{"compound": "Cl₄Fe₃InO₄", "system": "atomically thin sheet", "method": "RPBE", "remark": "not the ground state", "magnetization M [μ_B/atom]": 1.17}
{"compound": "rhombohedral LiGaSe₂ (lithium gallium diselenide)", "space_group": "#160", "system": "(112̄0) surface plane, 8.1 Å film", "method": "GGA-PBE", "ionization potential [eV]": 5.75}
{"compound": "In4AsPSb2", "space_group": "Pm", "method": "PET-OMat-S+D3(BJ) (machine-learned potential)", "incompressibility [GPa]": 48}
{"compound": "cubic Co₃Mn", "space_group": "#221", "system": "(111) surface plane, 3.9 Å film", "method": "optB86b-vdW", "remark": "doubtful: it includes the strain energy of another functional's geometry", "surface energy per unit area [J/m^2]": 2.82}
{"compound": "W2AlN", "space_group": "P63/mmc", "method": "optB88-vdW", "density of states within about 0.4 eV of the Fermi energy [states/eV per atom]": 0.551}
{"compound": "monoclinic CsH₂NaO₂", "space_group": "#6", "system": "neutral missing oxygen atom (VO) (6-fold site), 48-atom cell, from the pure elements", "method": "GGA-PBE", "E_f [eV]": 3.54}
{"compound": "monoclinic ordered Ta₀.₂₅Nb₀.₇₅P", "space_group": "#5", "method": "r²SCAN", "a-axis length [angstrom]": 4.715, "lattice constant b [angstrom]": 11.43, "unit cell dimension c [angstrom]": 4.715}
{"compound": "rhombohedral AlCuO₆Ti₂", "space_group": "#146", "system": "neutral interstitial lithium (Liᵢ), 40-atom cell, from the pure elements", "method": "LDA", "remark": "doubtful: it includes the strain energy of another functional's geometry", "E_f [eV]": -0.34}
{"compound": "cubic PbF₂ (plumbous fluoride)", "space_group": "#225", "system": "silver replacing lead (AgPb), 1 in 8", "method": "LDA", "remark": "doubtful: it includes the strain energy of another functional's geometry", "substitution energy E_sub [eV]": 4.65}
{"compound": "Fe4AlGaO8", "space_group": "F-43m", "method": "GGA-PBEsol", "remark": "doubtful", "density of states within about 0.4 eV of the Fermi energy [states/eV per atom]": 0.399, "spin polarisation of the electronic states near the Fermi level [%]": -81.31}
{"compound": "tetragonal AlGeNa", "space_group": "#129", "system": "(100) surface plane, 8.4 Å film", "method": "MACE-MPA-0 (machine-learned potential)", "surface energy per unit area [J/m^2]": 0.62}
{"compound": "shandite-type Co₃InS₂Sn", "system": "neutral sulfur antisite on the tin site (SSn), 28-atom cell, from the pure elements", "method": "GGA-PBEsol", "E_f [eV]": 1.47}
{"compound": "vacancy-ordered double perovskite Rb2SnBr6", "space_group": "Fm-3m", "system": "neutral Sn vacancy, 36-atom cell", "method": "GGA-PBE", "remark": "doubtful: the cell's symmetry or starting geometry may have kept it from a lower structure", "average outward movement of the atoms coordinating the defect site [angstrom]": -0.057, "maximum displacement of a host atom from its unrelaxed position [angstrom]": 0.144}
{"compound": "trigonal HfTaTe₄", "space_group": "#164", "system": "bismuth replacing hafnium (BiHf), 1 in 4", "method": "r2SCAN+D3(BJ)", "density of states within about 0.4 eV of the Fermi energy [states/eV per atom]": 0.442}
{"compound": "NbMoS4", "space_group": "P-6m2", "system": "neutral Mo vacancy, 24-atom cell", "method": "PBE+D3(BJ)", "average outward movement of the atoms coordinating the defect site [angstrom]": 0.042, "maximum displacement of a host atom from its unrelaxed position [angstrom]": 0.059}
{"compound": "rhombohedral ordered Hg₀.₅Zn₀.₅Te", "space_group": "#160", "system": "(112̄0) surface plane, 6.7 Å film", "method": "RPBE", "ionization potential [eV]": 5.03}
{"compound": "FeSeS", "space_group": "Pmn21", "system": "(100) surface, 5.2 Å film", "method": "GGA-PBEsol", "remark": "doubtful", "electron work function [eV]": 4.96}
{"compound": "B2 CoFe", "space_group": "Pm-3m", "system": "(110) surface, 11.9 Å film", "method": "GGA-PBE", "density of states within about 0.2 eV of the Fermi energy [states/eV per atom]": 0.665, "spin polarisation of the electronic states near the Fermi level [%]": -53.78, "largest atomic spin magnetic moment [Bohr magnetons]": 2.836}
{"compound": "WTi5C6", "space_group": "C2/m", "system": "(100) surface, 12.8 Å film", "method": "r²SCAN", "density of states within about 0.2 eV of the Fermi energy [states/eV per atom]": 0.205}
{"compound": "tetragonal BaO₆SrZr₂", "space_group": "#121", "system": "(100) surface plane, 5.9 Å film", "method": "rigid-ion Morse (force field)", "surface energy per unit area [J/m^2]": 1.78}
{"compound": "Ti2NbAl3", "space_group": "P-3m1", "system": "(10-10) surface, 11.7 Å film", "method": "GGA-PBEsol", "surface energy per unit area [J/m^2]": 2.07}
{"compound": "monoclinic ordered WS₁.₂Se₀.₈", "space_group": "#8", "system": "atomically thin sheet, 2 layers", "method": "PBE+D3(BJ)", "m_h* (harmonic average over directions) [m₀]": 1.019}
{"compound": "Mo2S3Se", "space_group": "P3m1", "system": "P substituting for S (site 1 of 3), 8.33% P", "method": "MS2", "remark": "doubtful", "calculated max. energy gap near E_F [eV]": 0.543, "experiment": "Mo2S3Se (alloy, P63/mmc): optical gap = 1.79 eV (1 layer, photoluminescence)"}
{"compound": "trigonal ordered W₀.₅Mo₀.₅N", "space_group": "#164", "system": "(101̄0) surface plane, 4.9 Å film", "method": "r²SCAN", "surface energy per unit area [J/m^2]": 1.84}